Calculated properties

HfTi3N4 (space group C2/m)
functional: SevenNet-0 (machine-learned potential)
average volume per atom: 10.2 Å³/atom

K2Na3Ag3Se4 (space group Cm), -2% biaxial strain in the (001) plane
functional: PET-OMat-S+D3(BJ) (machine-learned potential)
strain energy: 3.454 meV/atom
avg. in-plane stress (+ = tension): -1.022 GPa

ordered AlP0.5As0.5 (space group R3m, #160), +3.6% biaxial strain in the (0001) plane, other dimensions held
functional: PBE+D3(BJ)
strain energy: 31.94 meV/atom
avg. in-plane stress (+ = tension): 6.104 GPa

W2MoNbS8 (space group P-6m2, #187)
functional: GFN1-xTB (tight binding)
remark: without LO-TO splitting
maximum zone-center phonon frequency (no LO-TO splitting): 441 1/cm

W4S3Se5 (space group P3m1), -2% biaxial strain in the (0001) plane
functional: DFT (LDA)
effective mass of electrons: 0.48 m_0

Cu6Hg3As4S12 (space group R3), +0.5% uniaxial strain along [0001]
functional: DFT-PBE
cell parameter a: 13.93 Å
c-axis length: 9.506 Å
ρ_calc: 5.197 g/cm^3
mean nearest-neighbor separation: 2.344 Å
distance from sulfur to the closest atom in its first coordination shell: 2.293 Å
largest S–ligand distance in the first coordination shell: 2.622 Å
expt.: unstrained Cu6Hg3As4S12 (R3): a = 13.73, c = 9.329 Å (diffraction); unstrained Cu6Hg3As4S12 (aktashite, R3): density 5.5 g/cm³ (experimental density)

Hf2TiO6 (space group P-3m1)
functional: SevenNet-0 (machine-learned potential)
formation enthalpy: -3.29 eV atom⁻¹

SrCaAl2O6 (space group P4/mmm, #123), at 3 GPa
functional: SCAN
density of states N(E) averaged over approximately E_F ± 0.2 eV: 0.606 states/eV per atom